Simulation summary

In5AlN3As3 in P31m by DFT-PBEsol => volume per atom 20.1 Å³ per atom
Ti2W in I4/mmm by SevenNet-l3i5 (machine-learned potential) => volume per atom 16.1 Å³ per atom
MgAg2SnTe4 in I-42m by SevenNet-l3i5 (machine-learned potential) => volume per atom 34.5 Å³ per atom
Ta3MoW4B4 in Amm2 by DFT-r2SCAN => volume per atom 12.7 Å³ per atom
V3AsN in Cmcm by DFT-r2SCAN => volume per atom 11.8 Å³ per atom
NdCuGa3 in I4mm by SevenNet-0 (machine-learned potential) => volume per atom 19.0 Å³ per atom; vs observed: volume 18.29 Å³/atom (200 K, diffraction)
CoNi5Al9 in R3 by DFT-PBEsol => volume per atom 13.5 Å³ per atom
ordered Rb1.5KLi0.5Bi in R-3m by DFT-HSE06 => volume per atom 42.2 Å³ per atom
ordered Mg0.75Cd0.25S in P-43m by DFT-r2SCAN => volume per atom 23.3 Å³ per atom
SrPtAlGaSi in C2 by SG4 => volume per atom 19.3 Å³ per atom
AgZn2GaO4 in I-42m by DFT-PBEsol => volume per atom 12.5 Å³ per atom
Zr6RuSi2 in P-62m by BLYP => volume per atom 20.6 Å³ per atom
Sc3RuCoAl4 in P-6 by DFT-PBEsol => volume per atom 16.5 Å³ per atom
RuPdGa2 in Cmmm by DFT-r2SCAN => volume per atom 14.0 Å³ per atom
ordered InTe0.5Se0.5 in R-3m by DFT-PBEsol => volume per atom 26.8 Å³ per atom
SnPb2CdTe4 in P2/m by DFT-r2SCAN => volume per atom 32.5 Å³ per atom
ordered Ba0.5Ca1.5PdO3 in C2 by MACE-MPA-0 (machine-learned potential) => volume per atom 15.0 Å³ per atom
La3Ga6Si5Ge in R3 by PET-OMat-S (machine-learned potential) => volume per atom 22.3 Å³ per atom
KTaO3 in C2/c by DFT-r2SCAN => volume per atom 16.1 Å³ per atom; vs observed: KTaO3 (Pm-3m): volume 12.69 Å³/atom (298 K, diffraction)
Ta4Al2CN in P-3m1 by DFT-r2SCAN => volume per atom 14.0 Å³ per atom
HfNbTi2O8 in Cmmm by DFT-PBEsol => volume per atom 11.2 Å³ per atom
ScTe in Fm-3m by DFT-PBEsol => volume per atom 24.4 Å³ per atom; vs observed: ScTe (P63/mmc): volume 24.71 Å³/atom (293 K, diffraction)
YCu4AlGa in I-4m2 by DFT-r2SCAN => volume per atom 14.7 Å³ per atom
Hf2Nb2CN2 in Imm2 by DFT-r2SCAN => volume per atom 12.9 Å³ per atom
Co2Ni5Pd in Pm by MACE-MPA-0 (machine-learned potential) => volume per atom 11.6 Å³ per atom
TaMoWAl in I4/mmm by OFR2 => volume per atom 16.0 Å³ per atom
ordered InP0.75Sb0.25 in R3m by PET-OMat-S (machine-learned potential) => volume per atom 28.8 Å³ per atom
PtAu8Ag6 in R-3 by DFT-PBEsol => volume per atom 17.1 Å³ per atom
Pd6AgGa2 in Fmmm by DFT-PBEsol => volume per atom 14.6 Å³ per atom
Rh4CoNi5 in C2/m by DFT-PBEsol => volume per atom 11.8 Å³ per atom
HfScMn4Al8 in P4/mmm by rVV10 => volume per atom 15.1 Å³ per atom
LiCu2TaSeS3 in Cm by SevenNet-0 (machine-learned potential) => volume per atom 24.0 Å³ per atom